First-principles data

Pb2GaVO6 (space group P4/mmm, tetragonal)
functional: PET-OMat-S (machine-learned potential)
minimum optical phonon frequency ω_min at the Γ point (imaginary modes negative): -361.6 cm^-1

CoPtCuNi (space group P4mm, tetragonal), on the lattice of CoPtPdNi
functional: WC
DOS near EF (about ±0.2 eV): 1.101 states/eV per atom
average Fermi velocity: 2.834 10⁵ m/s
spin polarization ratio near the Fermi energy: -58.09 %
maximum atom-resolved spin moment: 1.865 μB

AgNbO3 (space group C2/m, monoclinic)
functional: HSE06@PBE
calculated VBM–CBM gap: 2.89 eV
measured: AgNbO3 (Pbcm): band gap = 2.8 eV (polycrystal, UV-vis absorption)

MgCdS2 (space group P3m1), -0.5% uniaxial strain along [1-100]
functional: PBE
remark: without LO-TO splitting
highest-frequency Γ mode without LO–TO splitting: 317 cm^-1

TaNbO5 (space group Pm, monoclinic), +2.4% biaxial strain in the (001) plane
functional: r2SCAN
remark: without LO-TO splitting
highest-frequency Γ mode without LO–TO splitting: 830 cm^-1

ordered AlSb0.75P0.25 (space group P-43m, cubic), +3% uniaxial strain along [111]
functional: PBEsol
atomic volume: 27.3 Å³ per atom

Na2TaNbO6 (space group Fm-3m), +1% uniaxial strain along [110]
functional: PBEsol
remark: doubtful
hole effective mass mh* harmonically averaged over directions: 1.607 m_0

SiO2 (space group P6322)
functional: PBE
me*: 0.56 m_0
measured: SiO2 (amorphous): electron mass = 0.5 m_e (film, tunnelling effective mass, thermally grown thin oxide, Fowler-Nordheim tunnelling)

NbTa2O6 (space group P-3m1), +2.4% biaxial strain in the (0001) plane, other dimensions held
functional: CHGNet 0.3.0 (machine-learned potential)
minimum optical phonon frequency ω_min at the Γ point (imaginary modes negative): 44.31 cm^-1

ilmenite-type ZnSiO3 (space group R-3), +1.5% uniaxial strain along [1-100]
functional: PBE0
calculated VBM–CBM gap: 6.15 eV

InAlMgO4 (space group R3m, rhombohedral)
functional: HSE06+D4
calculated Eg (direct): 4.263 eV

ZrMoSi4 (space group P2, monoclinic)
functional: MACE-MPA-0 (machine-learned potential)
atomic volume: 15.0 Å³ per atom